First-principles data

According to r2SCAN meta-GGA, tetragonal LiO (lithium peroxide) (P4_2/mnm) (under 12 GPa pressure) has a low-frequency dielectric constant of 9. At the DFT (PBEsol) level, tetragonal ZnAu6Mo (P4/mmm) shows a C13 of 147.5 GPa, a C33 of 177.0 GPa, a C44 of 37.99 GPa, a max. atomic spin moment ms of 1.989 Bohr magnetons, a polycrystalline Poisson's ratio ν (Hill average) of 0.432 and a longitudinal wave velocity of the polycrystalline aggregate of 3.309 km/s. At the LDA+SOC level, NiCo2GeSi2 (P4mm) (on the lattice of RuCo2GeSi2) shows a DOS within ~0.2 eV of EF of 0.718 states/eV per atom, a max. atomic spin moment ms of 0.137 Bohr magnetons and a largest magnitude of the atomic orbital moment μL of 0.007 Bohr magnetons. According to MACE-MPA-0 (machine-learned potential), monoclinic Al2ScYN4 (C2/m) has a mean atomic volume of 11 A^3/atom. At the r2SCAN meta-GGA level, tetragonal MnGa2Se4 (manganese gallium selenide) (I-4) shows a lowest zone-centre optic mode frequency (negative when imaginary) of 75.48 cm^-1. At the HSE06 hybrid DFT level, rhombohedral NaLuS2 (sodium lutetium sulfide) (R-3m) shows a calculated smallest valence-to-conduction band gap at the same k-point of 4.306 eV. At the r2SCAN meta-GGA level, monoclinic ZnCu2SiSSe3 (Cm) ((001) biaxial strain, ε = -0.8%) shows an E(ε) − E(0) of 0.750 meV/atom and an average in-plane stress (tensile positive) of -0.752 GPa. According to DFT (PBEsol), monoclinic In4CuSb (C2/m) (remark: doubtful) has a b of 11.79 Å. According to HSE06 hybrid DFT, trigonal Pd2MgCaSi2 (P-3m1) (in the unit cell of CaMgPd2Ga2) has a calculated bandgap of 0.0 eV. According to OFR2, rhombohedral BiAlCu2O6 (R3) has a net spin moment of 0.2 Bohr magnetons per atom. According to optB88-vdW, orthorhombic Al2B3As3Sb2 (Imm2) (under 8 GPa pressure) has a calculated bandgap of 0.0 eV. At the DFT (PBEsol) level, Cu3Hg2In3Te8 (P-4) shows a C44 of 25.11 GPa, a polycrystalline Poisson's ratio ν (Hill average) of 0.332, a longitudinal wave velocity of the polycrystalline aggregate of 3.317 km/s, an aggregate shear-wave velocity VS of 1.663 km/s and a θD from the mean sound velocity of 177.2 K. According to r2SCAN meta-GGA, stannite ZnCu2SiTe4 (uniaxial [110] strain of -1.5%) has a unit-cell edge length a of 5.934 Å, a c-axis length of 12.00 Å, a volumetric mass density of 5.747 g/cm³, an avg. NN distance rNN of 2.564 Å, a shortest Zn–neighbor distance in the first coordination shell of 2.655 Å and a longest Zn–neighbour distance in the first coordination sphere of 2.670 Å. In experiments on unstrained ZnCu2SiTe4 (stannite, I-42m), a = 5.972, c = 11.797 Å (300 K) and the density is 5.77 g/cm³ (300 K, X-ray). According to r2SCAN+D3(BJ), ZrTiSnSe6 (P3m1) (+0.5% uniaxial strain along [0001]) has a mean atomic volume of 25 A^3/atom. At the r2SCAN meta-GGA level, rhombohedral W4C3 (R3m) shows a DOS within ~0.2 eV of EF of 0.458 states/eV per atom. At the r2SCAN meta-GGA level, orthorhombic HfSi (hafnium monosilicide) (Cmcm) shows a mean atomic volume of 17 A^3/atom. Measurements on HfSi (Pnma) find a volume of 16.97 Å³/atom (diffraction). At the Tersoff (force field) level, SiC (P3m1) (-1.5% biaxial strain in the (11-20) plane) (remark: doubtful: the result may have an error that comes from the set-up or the analysis; without LO-TO splitting) shows a maximum zone-center phonon frequency (no LO-TO splitting) of 1078 cm^-1. When unstrained SiC (3C (zinc blende), F-43m) is measured, the highest zone-centre phonon is 797.5 cm⁻¹ (292 K, FTIR reflectance). At the DFT (PBEsol) level, orthorhombic Zn2BeSTe2 (Imm2) shows a mean atomic volume of 23 A^3/atom. At the DFT (PBEsol) level, orthorhombic Sn2ZnMgO6 (Imm2) (remark: doubtful) shows an average electronic part of the relative permittivity of 3.695 and an isotropically averaged refractive index n(λ → ∞) of 1.922. According to PBEsol+D3(BJ), triclinic NSe2O (P-1) (under 1 GPa pressure) has a calculated bandgap of 0.8 eV. According to r2SCAN meta-GGA, orthorhombic SnZnCdO4 (Imma) has a formation energy from the elements of -1.6 eV atom⁻¹. According to DFT (PBEsol), Zr2VN (Immm) has a lowest zone-centre optic mode frequency (negative when imaginary) of 169.0 cm^-1, a dimensionless electron–phonon coupling λel-ph of 0.490 and an average distance an electron travels between collisions at room temperature of 3.224 nm. According to SCAN+rVV10, monoclinic Sb2BiPTe2Se4 (Cm) has a calculated bandgap of 0.4 eV. According to evGW0@PBEsol, BeCN2 (I-4m2) (at 10 GPa) has a calculated smallest valence-to-conduction band gap at the same k-point of 6.541 eV.